First-principles data

CuNbS2 [P63mc, #186] | HSE06 | theoretical band gap 0.32 eV
LiCu3S2 [R3m, #160] | HSE06 | theoretical band gap 0.95 eV
TiSnO4 [Cmmm, #65] | HSE06 | theoretical band gap 3.47 eV
mercury indium selenide (HgIn2Se4) [I-42m, #121] | HSE06 | theoretical band gap 1.37 eV [experimental value: HgIn2Se4 (I-4): band gap = 1.45 eV]